crystal  space group  case  functional  work function [eV]  observed
Sc3C  R-3m, #166  (0001) facet  r2SCAN+rVV10  3.97  -
Pt2Bi5  C2/c  (111) surface  r2SCAN+rVV10  4.16  -
Bi3OTe3  P6_3/m, #176  (10-11) facet  r2SCAN+rVV10  3.86  -
CoSn-type SnFe  -  (30-31) facet  r²SCAN  4.29  SnFe (hexagonal kagome (alternating Fe3Sn and Sn2 layers), P6/mmm): work function 4.1 eV (film, (0001) face, secondary electron cut-off photoemission)